Formula	Symmetry	System	Method	Remark	Result	measured
MnN2Se2	C2/m	parallel spins	rev-vdW-DF2	-	atomic volume 20.4 Å³/atom	-
Ag5Si	C2/m	-	r2SCAN meta-GGA	-	⟨dNN⟩ (Ag site, 12-fold coordination) 2.924 Å	-
CsCl-type FeRh	-	-	DFT-LDA	-	bulk modulus B 205 GPa	-
NbOBrI2	C2/m	+1% biaxial strain in the (010) plane	r2SCAN+D3(BJ)	-	hole effective mass (harmonic mean over directions) 1.090 m0; strain energy 0.408 meV per atom; average in-plane normal stress (+ tensile, − compressive) 0.308 GPa	-
carbon diselenide (CSe2)	P42/mnm	external pressure of 3 GPa	HSE12+SOC	-	calculated band-gap energy 2.17 eV	-
LiCa	Pm-3m	-	r2SCAN meta-GGA	-	C44 11.27 GPa; VRH Poisson's ratio 0.270; aggregate compressional wave velocity VP 4.844 km s⁻¹; speed of sound (shear waves, polycrystal) 2.719 km s⁻¹; elastic Debye temperature θD 283.4 K	-
K3AlF6	Fm-3m	-	r2SCAN meta-GGA	-	calculated band-gap energy 7.43 eV	-
cubic cesium lead chloride	Pm-3m	-	MACE-MPA-0 (machine-learned potential)	-	lowest optical phonon frequency at Γ (imaginary shown as negative) 18.34 cm⁻¹	-
CoMoNbTi	Imm2	-	r2SCAN meta-GGA	-	DOS within ~0.2 eV of EF 1.060 states/eV per atom; mean Fermi speed 3.064 10⁵ m/s; G_VRH 63.47 GPa; E_Hill 171.9 GPa; VRH Poisson's ratio 0.354; aggregate compressional wave velocity VP 5.862 km s⁻¹	-
NbIrSi	F-43m	on the lattice of NbIrGe	HSE06 hybrid DFT	-	VRH Poisson's ratio 0.293; aggregate compressional wave velocity VP 5.709 km s⁻¹; speed of sound (shear waves, polycrystal) 3.091 km s⁻¹; elastic Debye temperature θD 394.3 K	-
Ni2CuIn5	Imm2	at 8 GPa	WC	-	DOS within ~0.2 eV of EF 0.405 states/eV per atom	-
Tl2Te5	C2/m	-	DFT (PBEsol)	-	lattice parameter along the a axis 10.91 Å; unit-cell edge length b 8.502 Å; density 7.599 g cm⁻³; mean nearest-neighbor separation 3.061 Å; lattice parameter β (conventional cell) 114.3 deg	-
InBi	Fm-3m	-	r2SCAN meta-GGA	-	atomic volume 30.7 Å³/atom	InBi (P4/nmm): volume 29.88 Å³/atom (diffraction)
C2H18HgN2O12S2	P-1	external pressure of 1 GPa	r2SCAN+D3(BJ)	-	atomic volume 8.7 Å³/atom	-
SnCd2GeP3As	Cm	-	r2SCAN meta-GGA	-	density 4.922 g cm⁻³; mean nearest-neighbor separation 2.440 Å	-
mercury(II) cyanamide (HgCN2)	P21/c	external pressure of 8 GPa	HSE06 hybrid DFT	-	calculated band-gap energy 2.77 eV	-
CoCeAs2	P4/nmm	-	PET-OMat-S (machine-learned potential)	-	E_form -0.85 eV per atom	-
niobium dioxide (NbO2)	I41/amd	under biaxial strain of +3% in the (001) plane	r2SCAN meta-GGA	-	lattice parameter along the a axis 4.133 Å; unit cell dimension c 8.718 Å; density 5.571 g cm⁻³; mean nearest-neighbor separation 2.067 Å; distance from niobium to the closest atom in its first coordination shell 2.067 Å; distance from niobium to the furthest atom in its first coordination sphere 2.121 Å	unstrained NbO2 (tetragonal, I41/a): density 5.9 g/cm³ (theoretical density)
AuFe4Tb	F-43m	-	PET-OMat-S (machine-learned potential)	-	G_VRH 57.98 GPa; E_Hill 149.3 GPa; C11 185.1 GPa; C12 82.79 GPa; C44 63.05 GPa; VRH Poisson's ratio 0.287	-
C10H6B2F4N4	C2/m	external pressure of 4 GPa	evGW0@r2SCAN	-	calculated band-gap energy 6.48 eV	-
NaInAs	C2/m	-	MACE-MPA-0 (machine-learned potential)	-	lowest optical phonon frequency at Γ (imaginary shown as negative) 63.24 cm⁻¹	-
Pb2Ta	Fddd	-	r2SCAN-L	-	calculated band-gap energy 0.00 eV	-
HfAu2SSe2	C2/m	-	WC	-	E_form -0.60 eV per atom	-
B4NP2As	Pm	-	DFT (PBEsol)	without LO-TO splitting	highest Γ-point phonon frequency 898 cm⁻¹	-
Bi2MgLa	I4/mmm	-	SevenNet-0 (machine-learned potential)	-	lowest optical phonon frequency at Γ (imaginary shown as negative) 32.72 cm⁻¹	-
MgNiGaO4	Imma	+1% biaxial strain in the (100) plane	mTASK	-	DOS within ~0.4 eV of EF 0.130 states/eV per atom; near-EF spin polarization 99.85 %; largest atomic spin magnetic moment 0.974 μB	-
Bi2CaSr2	Cmc21	-	DFT-LDA	doubtful: it includes the strain energy of another functional's geometry	E_form -1.00 eV per atom	-
PbBeS2	R-3m	at 1.5 GPa	DFT (PBEsol)	-	atomic volume 17.7 Å³/atom	-
Al4Ag2PtIr	P4mm	-	HSE06 hybrid DFT	-	DOS within ~0.2 eV of EF 0.196 states/eV per atom	-
Co3Ru2Si10	R-3m	-	DFT (PBEsol)	-	atomic volume 13.4 Å³/atom	-
NbTaV2O8	Cmm2	nonmagnetic calculation	r2SCAN meta-GGA	-	calculated band-gap energy 0.00 eV	-
SnGe7	P-4m2	-	GFN1-xTB (tight binding)	-	bulk modulus B 69 GPa	-